Simulation summary

Calculations on chalcopyrite AgInS2 (I-42d) (-3% biaxial strain in the (110) plane, other dimensions held) with GGA-PBEsol yield a calculated band gap of 0.32 eV. In experiments on unstrained AgInS2 (chalcopyrite, I-42d), the band gap is 1.9 eV.

Calculations on trigonal YScGa2O6 (P-3m1) (cell parameters taken from YScAl2O6) with r²SCAN yield a calculated band gap of 3.69 eV.

With LAK, we obtain for trigonal ordered Cd0.25Zn0.75O (P3m1) a calculated band gap of 0.73 eV. As measured, Cd0.25Zn0.75O (alloy, P63mc) has a band gap of 2.46 eV (film, near-band-edge luminescence).

With r²SCAN, we obtain for monoclinic In2GaAlAs4 (Pm) a calculated band gap of 0.47 eV.